With PET-MAD-S 1.6 (machine-learned potential), we obtain for SnGe (F-43m) an average lattice thermal conductivity at 300 K of 22.64 W/mK and a κl,avg (300 K, no isotope scattering) of 24.31 W/mK.
Calculations on In₂GaAlO₆ (P-6m2) (at 5 gigapascals) with PET-OMAD-S (machine-learned potential) yield an average lattice thermal conductivity at 300 K of 24.91 W/mK, a lattice thermal conductivity perpendicular to the c axis at 300 K of 27.01 W/mK, a κL,c(300 K) of 20.70 W/mK and a κl,avg (300 K, no isotope scattering) of 25.00 W/mK.
With PET-MAD-S 1.6 (machine-learned potential), we obtain for YBi₂O₄Br (P4/mmm) an average lattice thermal conductivity at 300 K of 6.897 W/mK, a lattice thermal conductivity perpendicular to the c axis at 300 K of 9.517 W/mK, a κL,c(300 K) of 1.657 W/mK and a κl,avg (300 K, no isotope scattering) of 6.927 W/mK.
Calculations on MgSiO₃ (R32) (at 8 gigapascals) with PET-OMAD-S (machine-learned potential) yield an average lattice thermal conductivity at 300 K of 21.38 W/mK, a lattice thermal conductivity perpendicular to the c axis at 300 K of 18.54 W/mK, a κL,c(300 K) of 27.06 W/mK and a κl,avg (300 K, no isotope scattering) of 21.67 W/mK. Experiment gives MgSiO3 (enstatite, Pbca) at ambient pressure a thermal conductivity of 4.47 W/(m K) (293 K) and a thermal conductivity of 4.5 W/(m K) (298 K, average of literature measurements, mostly 20-35 C).
With PET-MAD-S 1.6 (machine-learned potential), we obtain for wurtzite GaN (P63mc) an average lattice thermal conductivity at 300 K of 226.1 W/mK, a lattice thermal conductivity perpendicular to the c axis at 300 K of 222.6 W/mK, a κL,c(300 K) of 233.1 W/mK and a κl,avg (300 K, no isotope scattering) of 304.0 W/mK. As measured, it has a thermal conductivity of 210 W/(m K) (300 K), a thermal conductivity of 2 W/(cm K) (single crystal, 1e+18 carriers per cm³, in the basal plane, 298 K, n-type, laser flash) and a thermal conductivity of 200 W/(m K) (along c).
Calculations on Ca₃N₂ (R-3c) with PET-OMAD-S (machine-learned potential) yield an average lattice thermal conductivity at 300 K of 5.750 W/mK, a lattice thermal conductivity perpendicular to the c axis at 300 K of 5.499 W/mK, a κL,c(300 K) of 6.251 W/mK and a κl,avg (300 K, no isotope scattering) of 5.797 W/mK.
Calculations on ordered Al₀.₇₅Ga₀.₂₅N (P-43m) with PET-MAD-S 1.6 (machine-learned potential) yield an average lattice thermal conductivity at 300 K of 120.1 W/mK and a κl,avg (300 K, no isotope scattering) of 126.3 W/mK.
Calculations on Ta₂O₅ (Pmmn) (-1% (001) biaxial strain) with PET-OMat-S (machine-learned potential) yield an average lattice thermal conductivity at 300 K of 10.28 W/mK and a κl,avg (300 K, no isotope scattering) of 10.28 W/mK. As measured, Ta2O5 (phase not stated) has a thermal conductivity of 0.12 W/(m K) (cross-plane, 0.5-2.0 um sputtered film on silicon).
Calculations on ZnCN₂ (R-3m) with r2SCAN (remark: doubtful: two programs disagree under PBEsol) yield an average lattice thermal conductivity at 300 K of 4.860 W/mK, a lattice thermal conductivity perpendicular to the c axis at 300 K of 3.986 W/mK, a κL,c(300 K) of 6.609 W/mK and a κl,avg (300 K, no isotope scattering) of 4.893 W/mK.
Calculations on NaGaSiO₄ (I-4) with r2SCAN yield an average lattice thermal conductivity at 300 K of 3.175 W/mK, a lattice thermal conductivity perpendicular to the c axis at 300 K of 3.042 W/mK, a κL,c(300 K) of 3.441 W/mK and a κl,avg (300 K, no isotope scattering) of 3.178 W/mK.
With PET-MAD-S 1.6+D3(BJ) (machine-learned potential), we obtain for antifluorite Na₂Se an average lattice thermal conductivity at 300 K of 5.878 W/mK and a κl,avg (300 K, no isotope scattering) of 5.963 W/mK.
With PET-OMat-S (machine-learned potential), we obtain for Al3AsSb2 (Imm2) (at 1.5 GPa) an average lattice thermal conductivity at 300 K of 32.04 W/mK and a κl,avg (300 K, no isotope scattering) of 32.54 W/mK.
Calculations on MgZn₂O₃ (I4/mmm) (at 3 gigapascals) with PET-MAD-S 1.6 (machine-learned potential) yield an average lattice thermal conductivity at 300 K of 16.02 W/mK, a lattice thermal conductivity perpendicular to the c axis at 300 K of 17.34 W/mK and a κl,avg (300 K, no isotope scattering) of 16.34 W/mK.
Calculations on luzonite-type In₀.₇₅Ga₀.₂₅As (P-43m) with PET-MAD-S 1.6 (machine-learned potential) yield an average lattice thermal conductivity at 300 K of 16.00 W/mK and a κl,avg (300 K, no isotope scattering) of 16.04 W/mK. Experimentally, In0.75Ga0.25As (alloy, F-43m) has a thermal conductivity of 0.08 W/(cm K) (polycrystal, 300 K).
Calculations on Ca2SF2 (P-3m1) with PET-MAD-S 1.6+D3(BJ) (machine-learned potential) yield an average lattice thermal conductivity at 300 K of 8.534 W/mK, a lattice thermal conductivity perpendicular to the c axis at 300 K of 7.951 W/mK, a κL,c(300 K) of 9.699 W/mK and a κl,avg (300 K, no isotope scattering) of 8.642 W/mK.
Calculations on zinc-blende BeTe (uniaxially strained by -0.5% along [001]) with PET-MAD-S 1.6 (machine-learned potential) yield an average lattice thermal conductivity at 300 K of 75.77 W/mK, a lattice thermal conductivity perpendicular to the c axis at 300 K of 75.97 W/mK, a κL,c(300 K) of 75.38 W/mK and a κl,avg (300 K, no isotope scattering) of 127.6 W/mK.
Calculations on 4H-ZnS (at 7.5 gigapascals) with PET-OMat-S (machine-learned potential) yield an average lattice thermal conductivity at 300 K of 31.23 W/mK, a lattice thermal conductivity perpendicular to the c axis at 300 K of 32.54 W/mK, a κL,c(300 K) of 28.62 W/mK and a κl,avg (300 K, no isotope scattering) of 36.10 W/mK. As measured, ZnS (cubic, F-43m) at ambient pressure has a thermal conductivity of 0.27 W/(cm K) (300 K). As measured, ZnS (sphalerite, F-43m) at ambient pressure has a thermal conductivity of 26.6 W/(m K) (single crystal, 273 K). As measured, ZnS (wurtzite, P63mc) at ambient pressure has a thermal conductivity of 27 W/(m K) (in the basal plane).
With PET-MAD-S 1.6 (machine-learned potential), we obtain for CaMg₂AsP (P3m1) (superlattice with a 3 + 3 repeat) an average lattice thermal conductivity at 300 K of 4.692 W/mK, a lattice thermal conductivity perpendicular to the c axis at 300 K of 5.622 W/mK, a κL,c(300 K) of 2.832 W/mK and a κl,avg (300 K, no isotope scattering) of 4.749 W/mK.
Calculations on zinc-blende GaP (F-43m) with PET-OMat-S (machine-learned potential) yield an average lattice thermal conductivity at 300 K of 96.74 W/mK and a κl,avg (300 K, no isotope scattering) of 106.3 W/mK. When GaP (F-43m) is measured, the thermal conductivity is 77 W/(m K) (300 K, handbook value).
With r2SCAN, we obtain for Li₂GeF₆ (P-31m) (remark: doubtful: two programs disagree under PBEsol) an average lattice thermal conductivity at 300 K of 4.346 W/mK, a lattice thermal conductivity perpendicular to the c axis at 300 K of 3.826 W/mK and a κl,avg (300 K, no isotope scattering) of 4.373 W/mK.
With PBEsol, we obtain for YNbO₄ (I4₁/amd) an average lattice thermal conductivity at 300 K of 3.207 W/mK, a lattice thermal conductivity perpendicular to the c axis at 300 K of 3.079 W/mK, a κL,c(300 K) of 3.463 W/mK and a κl,avg (300 K, no isotope scattering) of 3.208 W/mK.
With r2SCAN, we obtain for B₈As₇P (P3m1) an average lattice thermal conductivity at 300 K of 321.1 W/mK, a lattice thermal conductivity perpendicular to the c axis at 300 K of 328.1 W/mK, a κL,c(300 K) of 306.9 W/mK and a κl,avg (300 K, no isotope scattering) of 341.2 W/mK.
With PET-OMAD-S (machine-learned potential), we obtain for ordered AlP₀.₅Sb₀.₅ (Pmn2₁) an average lattice thermal conductivity at 300 K of 22.18 W/mK and a κl,avg (300 K, no isotope scattering) of 22.46 W/mK.
With r2SCAN, we obtain for ZrSn₃S₈ (R-3m) (remark: doubtful) an average lattice thermal conductivity at 300 K of 1.978 W/mK, a lattice thermal conductivity perpendicular to the c axis at 300 K of 1.869 W/mK, a κL,c(300 K) of 2.196 W/mK and a κl,avg (300 K, no isotope scattering) of 1.994 W/mK.
With PET-OMAD-S+D3(BJ) (machine-learned potential), we obtain for ordered MgS₀.₅Te₀.₅ (I-42d) (at 1 gigapascals) an average lattice thermal conductivity at 300 K of 4.355 W/mK, a lattice thermal conductivity perpendicular to the c axis at 300 K of 4.471 W/mK, a κL,c(300 K) of 4.123 W/mK and a κl,avg (300 K, no isotope scattering) of 4.455 W/mK.
Calculations on MgAl2O4 spinel (Fd-3m) (-3% biaxial strain in the (110) plane) with PET-OMAD-S (machine-learned potential) yield an average lattice thermal conductivity at 300 K of 36.73 W/mK and a κl,avg (300 K, no isotope scattering) of 37.24 W/mK. Experiment gives unstrained MgAl2O4 (spinel, Fd-3m) a thermal conductivity of 15.1 W/(m K) (ceramic).
With PBEsol, we obtain for CsZnAs (P63/mmc) (remark: doubtful: two programs disagree under PBEsol) an average lattice thermal conductivity at 300 K of 2.485 W/mK, a lattice thermal conductivity perpendicular to the c axis at 300 K of 3.133 W/mK, a κL,c(300 K) of 1.189 W/mK and a κl,avg (300 K, no isotope scattering) of 2.516 W/mK.
With PET-MAD-S 1.6 (machine-learned potential), we obtain for cristobalite-like GeSe₂ (I-42d) an average lattice thermal conductivity at 300 K of 4.282 W/mK, a lattice thermal conductivity perpendicular to the c axis at 300 K of 3.795 W/mK, a κL,c(300 K) of 5.255 W/mK and a κl,avg (300 K, no isotope scattering) of 4.439 W/mK.
With PET-OMat-S (machine-learned potential), we obtain for InAl₂N₃ (I-4m2) (at 5 gigapascals) an average lattice thermal conductivity at 300 K of 96.07 W/mK, a lattice thermal conductivity perpendicular to the c axis at 300 K of 117.1 W/mK and a κl,avg (300 K, no isotope scattering) of 96.73 W/mK.
Calculations on SiGe7 (Pmm2) with PET-OMat-S (machine-learned potential) yield an average lattice thermal conductivity at 300 K of 34.47 W/mK and a κl,avg (300 K, no isotope scattering) of 38.22 W/mK.
Calculations on In₂GaAs₃ (Cmc2₁) with PET-MAD-S 1.6 (machine-learned potential) yield an average lattice thermal conductivity at 300 K of 14.42 W/mK and a κl,avg (300 K, no isotope scattering) of 14.47 W/mK.
With PET-OMAD-S (machine-learned potential), we obtain for Li₂O (P4₂/mnm) (+3% (001) biaxial strain) an average lattice thermal conductivity at 300 K of 16.62 W/mK, a lattice thermal conductivity perpendicular to the c axis at 300 K of 12.07 W/mK, a κL,c(300 K) of 25.73 W/mK and a κl,avg (300 K, no isotope scattering) of 17.15 W/mK.